Simulation summary

At the PET-MAD-S 1.6 (machine-learned potential) level, tetragonal BaTiO3 [P4mm] shows a volume per atom of 13 A^3/atom. Experiment gives it a volume of 12.86 Å³/atom (diffraction).
According to PBEsol, Ba$_{2}$O$_{9}$SrTi$_{3}$ [Amm2] has a calculated band gap of 2.0 eV.
At the PBEsol level, CrF$_{5}$Sc [Immm] shows a density ρ of 3.196 g/cm3, a ⟨d$_{NN}$⟩ of 1.955 angstrom, an a-axis length of 3.913 angstrom, a unit cell dimension b of 6.500 angstrom, a unit cell dimension c of 7.843 angstrom and a Sc-site bond length averaged over the 6 nearest neighbours of 1.994 angstrom.
According to PET-OMat-S (machine-learned potential), Cu$_{2}$Li$_{2}$MoS$_{4}$ [I$\bar{4}$2m] has an elastic modulus C$_{44}$ of 22.93 GPa.
At the PET-OMAD-S (machine-learned potential) level, As$_{2}$Ga$_{4}$PSb [I$\bar{4}$2m] shows an elastic modulus C$_{44}$ of 51.79 GPa, a Poisson's ratio (Voigt–Reuss–Hill average) of 0.245, a calculated Vickers hardness (empirical relation) of 5.836 GPa, a polycrystalline P-wave velocity of 4.700 km/s, a shear sound speed (polycrystalline) of 2.729 km/s and a Debye temperature Θ$_{D}$ from the average sound velocity of 315.9 K.
According to PET-MAD-S 1.6+D3(BJ) (machine-learned potential), zincblende InP has a volume per atom of 25 A^3/atom. As measured, InP (F-43m) has a volume of 25.03 Å³/atom (diffraction).
According to PBE, Al$_{2}$As$_{3}$Ga$_{2}$P [Cm] (+2% [100] uniaxial strain) has a directionally averaged hole effective mass (harmonic mean) of 0.183 mₑ.
According to PET-OMat-S (machine-learned potential), C$_{4}$Si$_{3}$Ta [P3m1] (+1.6% [11$\bar{2}$0] uniaxial strain) has a strain energy per atom of 3.345 meV/atom and a σ$_{uniaxial}$ (tensile > 0) of 5.766 GPa.